Simulation summary

At the DFT (PBEsol) level, Pb2AsPS6 (C2/m) shows a density of states within about 0.2 eV of the Fermi level of 0.457 states/eV per atom.

At the r2SCAN meta-GGA level, ZnMg2O3 (#164) (-2.4% (0001) biaxial strain) shows a strain normal to the (0001) plane of 1.184 %.

At the HSE06@PBE level, ordered MoSTe0.5Se0.5 (#156) (+1% uniaxial strain parallel to [11-20]) shows a calculated smallest direct gap of 1.440 eV.

According to DFT (PBE), ordered In0.5Ga0.5As0.5Sb0.5 (#160) (+2% (10-10) biaxial strain) has a density of states at the Fermi level of 0.105 states/eV per atom.

At the SevenNet-l3i5+D3(BJ) (machine-learned potential) level, ordered Sn0.25Ge0.25Si0.5O2 (#35) (-2% uniaxial strain parallel to [100]) shows an energy relative to the unstrained cell of 5.088 meV/atom and a uniaxial stress, positive in tension of -8.851 GPa.

In the lab, unstrained AlAs (F-43m) shows a shear modulus of 42.4 GPa and a Young's modulus of 116 GPa. According to DFT (PBEsol), wurtzite AlAs (#186) (constrained to the GaAs lattice) has a shear modulus (Hill average) of 37.88 GPa, a Young's modulus (Hill average) of 96.60 GPa, an elastic constant C11 of 127.7 GPa, an elastic constant C12 of 49.89 GPa and an elastic constant C13 of 35.91 GPa.

At the DFT-LDA level, ordered Sb1.5P2As0.5Ga (#160) (remark: doubtful: it includes the strain energy of another functional's geometry) shows a formation energy of 0.15 eV/atom.

When Mn3Si (Fm-3m) is measured, the formation enthalpy is -137 kJ/mol (298 K). According to PW91, Mn3Si (#221) has a formation energy of -0.21 eV/atom.

According to DFT (PBE), GaAl3N4 (R-3m) (-1.5% biaxial strain in the (11-20) plane) has a lattice constant c of 28.15 Å, a density of 5.025 g/cm³, a mean distance to the nearest neighbour of 2.021 Å, a shortest distance from Al to its first shell of neighbours of 2.009 Å, a longest distance from Al to its first shell of neighbours of 2.042 Å and a strain normal to the (11-20) plane of 0.507 %.

At the HSE06@PBE level, a 2D sheet of Bi2S3 (constrained to the Bi2Se3 lattice) shows an electron affinity of 4.47 eV.

In the lab, unstrained SiC (51-layer polytype, R3m) shows a volume of 10.34 Å³/atom (diffraction). According to Tersoff (force field), 51R-SiC (+1.6% (0001) biaxial strain) has a volume of 10.7 Å³/atom.

According to PET-MAD-S 1.6 (machine-learned potential), ZnCs2Br4 (#62) (+1.5% strain along [010], no Poisson relaxation) has an energy relative to the unstrained cell of 0.593 meV/atom and a uniaxial stress, positive in tension of 0.315 GPa.

At the DFT (PBEsol) level, Ag2Se (#64) (constrained to the Ag2Te lattice) shows a density of states within about 0.2 eV of the Fermi level of 0.082 states/eV per atom.

According to revTPSS, Ca3LaPb8 (P-4m2) has a density of states within about 0.4 eV of the Fermi level of 0.574 states/eV per atom.

At the PBE0@PBE level, SnHfSi2O8 (#119) shows a calculated band gap of 5.52 eV.

According to r2SCAN+D3(BJ), TaW2MoS8 (P3m1) (-1.5% uniaxial strain along [1-100]) has a volume of 18.1 Å³/atom.

Experiment gives RbBr (Fm-3m) a band gap of 7.4 eV (rocksalt). According to PBE0@PBE, NaCl-type RbBr has a calculated band gap of 6.26 eV.

At the DFT (PBE) level, Co2Si-type Ni2Ge (sheared by +6.75% between the [010] and [001] axes) shows a mean distance to the nearest neighbour of 2.368 Å, a shortest distance from Ge to its first shell of neighbours of 2.346 Å and a longest distance from Ge to its first shell of neighbours of 2.829 Å.

According to MACE-MPA-0 (machine-learned potential), ordered W0.125Mo0.875N (#8) (remark: doubtful) has a lowest optical phonon at the zone centre (negative if imaginary) of 53.10 cm⁻¹.

At the r2SCAN meta-GGA level, AlCd2AgTe4 (#1) shows a hole mass (harmonic mean over directions) of 0.513 m_e and an energy relative to the Pmm2 order of -8.988 meV/atom.

At the BLYP level, ordered In0.5Al0.5Sb (#156) shows a formation energy of -0.29 eV/atom.

According to DFT (PBE), cubic TiBaO3 (+1.2% (001) biaxial strain) (remark: doubtful) has a hole mass (harmonic mean over directions) of 1.162 m_e.

At the DFT (PBEsol) level, ZrSi3O8 (#143) shows a density of 2.257 g/cm³, a mean distance to the nearest neighbour of 1.647 Å, a lattice constant a of 5.306 Å, a lattice constant c of 9.157 Å and a mean distance from the Zr site to its 4 nearest neighbours of 1.946 Å.

According to DFT (PBEsol), ordered Hf0.25Zr0.75O2 (#115) (-1.6% uniaxial strain parallel to [001]) has an energy relative to the unstrained cell of 3.063 meV/atom and a uniaxial stress, positive in tension of -5.306 GPa.

At the r2SCAN meta-GGA level, TiTaNbC3 (I4mm) (+0.8% biaxial strain in the (001) plane) shows a lattice constant a of 3.162 Å, a lattice constant c of 13.24 Å, a density of 8.976 g/cm³, a mean distance to the nearest neighbour of 2.169 Å, a shortest distance from Ti to its first shell of neighbours of 2.178 Å and a longest distance from Ti to its first shell of neighbours of 2.236 Å.

At the SevenNet-l3i5 (machine-learned potential) level, Al4P3As (Amm2) shows an elastic Debye temperature of 453.9 K.

At the PBE+U level, Cr6K2O13 (#12) shows a net magnetic moment of 0.57 μB/atom.

When NiGe (Pnma) is measured, the volume is 13.40 Å³/atom (diffraction). At the PET-OMat-S (machine-learned potential) level, NiGe (#59) shows a volume of 13.3 Å³/atom.

According to DFT (PBE), WSnNa2O6 (#148) (+0.75% (0001) biaxial strain) has a calculated smallest direct gap of 2.933 eV.

According to DFT (PBE), WTa (#65) has a density of states within about 0.2 eV of the Fermi level of 0.758 states/eV per atom and a mean Fermi velocity of 6.265 10⁵ m/s.

In the lab, Ni (Fm-3m) shows an ordered moment of 0.62 μB (for Ni, neutron scattering). At the DFT-LDA level, Ni (#139) shows a density of states within about 0.2 eV of the Fermi level of 1.596 states/eV per atom, a mean Fermi velocity of 2.950 10⁵ m/s, a spin polarisation near the Fermi level of -53.58 % and a largest spin moment on one atom of 0.545 μB.

Measurements on Ga0.75Al0.25As (alloy, F-43m) find a band gap of 1.81 eV (film, 300 K, direct, reflectivity). According to GW (G0W0 from PBE), ordered Ga0.75Al0.25As (#38) (sheared by +6.75% between the [100] and [010] axes) has a calculated band gap of 1.21 eV.